Calculated properties

PtSnS$_{4}$ (P$\bar{3}$m1, #164), +2.25% biaxial strain in the (0001) plane, other dimensions held by PBE0 → calculated energy band gap 1.87 eV
K2PbGeO4 (C2) by WC → volume per atom 17.5 Å³/atom
GeS2 (P42/nmc), -4.5% biaxial strain in the (001) plane by PBE+D3(BJ) → lattice parameter a 3.326 Å, c lattice constant 11.22 Å, density 3.657 g/cm3, average nearest-neighbor distance 2.215 Å, shortest center-to-vertex distance in the S coordination polyhedron 2.215 Å, distance from sulfur to the furthest atom in its first coordination sphere 2.215 Å [experiment: unstrained GeS2 (P42/nmc): a = 3.469, c = 10.975 Å (powder, Rietveld refinement); unstrained GeS2 (orthorhombic, Fdd2): density 3.01 g/cm³ (298 K)]
CdO, isolated sheet by revPBE → ionization potential (IP) 3.71 eV
Al$_{3}$CuCo$_{2}$Ru$_{2}$ (P2/m, #10), +3% biaxial strain in the (001) plane by SevenNet-0 (machine-learned potential) → volume per atom 13.0 Å³/atom
SnPbO$_{3}$ (Amm2, #38), -2% uniaxial strain along [001] by DFT-PBE → lattice parameter a 4.138 Å, lattice parameter b 5.881 Å, c lattice constant 5.792 Å, density 8.811 g/cm3, average nearest-neighbor distance 2.116 Å, shortest center-to-vertex distance in the Sn coordination polyhedron 2.033 Å [experiment: unstrained SnPbO3 (phase not stated): density 8.1 g/cm³]
TiZr$_{2}$HfO$_{8}$ (Pm, #6), +2.4% uniaxial strain along [100] by DFT-PBEsol → volume per atom 19.8 Å³/atom
VCsO$_{2}$ (P4/mmm, #123) by DFT-PBE (remark: not the ground state) → electronic density of states near the Fermi level (within about 0.2 eV) 0.875 states/eV per atom, ⟨v$_{F}$⟩ 2.350 10⁵ m/s, spin polarisation near the Fermi level 68.31 %, highest spin magnetic moment among all atomic sites 2.341 μ_B
Ca$_{3}$SbN (Pm$\bar{3}$m, #221), +1% uniaxial strain along [110] by DFT-PBEsol → calculated E$_{g}$^dir 0.317 eV
MoTe$_{2}$, isolated sheet by LAK → calculated E$_{g}$^dir 1.102 eV
GaInSeTe (R3m, #160) by SevenNet-0+D3(BJ) (machine-learned potential) → Hill shear modulus 8.56 GPa, polycrystalline Young's modulus (Hill) 23.20 GPa, c$_{11}$ 42.90 GPa, c$_{12}$ 20.40 GPa, c$_{13}$ 16.92 GPa, c$_{33}$ 46.47 GPa
SnNi$_{2}$Mo (Fm$\bar{3}$m, #225) by MACE-MPA-0 (machine-learned potential) → frequency of the lowest Γ-point optical mode (negative values denote imaginary frequencies) 114.2 cm-1